First-principles data

| formula | symmetry | system | theory | remark | net magnetic moment μ [μ_B/atom] | experiment |
|---|---|---|---|---|---|---|
| YMn2Pb2 | I4/mmm | - | DFT (PBEsol) | not the ground state | 1.0 | - |
| Rh$_{2}$CuNi$_{3}$ | Cmmm, no. 65 | - | DFT (PBEsol) | - | 0.2 | - |
| hexagonal Gd2O3 | P-3m1 | - | r2SCAN meta-GGA | - | 2.8 | - |
| AlB2-type CrB$_{2}$ | - | +1.5% isotropic strain within the (11$\bar{2}$0) plane | r2SCAN meta-GGA | - | 0.7 | - |
| BaSrMn$_{2}$Sn$_{2}$Sb$_{2}$ | Amm2, no. 38 | - | vdW-DF-cx | - | 1.0 | - |
| CoPd3 | P4/mmm | +1% biaxial strain in the (001) plane | DFT (PBEsol) | - | 0.7 | unstrained CoPd3 (alloy, Fm-3m): saturation moment per atom = 0.85 μB (magnetic induction) |
| LiSrCuCl$_{6}$ | P312, no. 149 | - | HISS | - | 0.2 | - |
| spinel MgV$_{2}$O$_{4}$ | - | - | DFT (PBEsol) | not the ground state | 0.5 | - |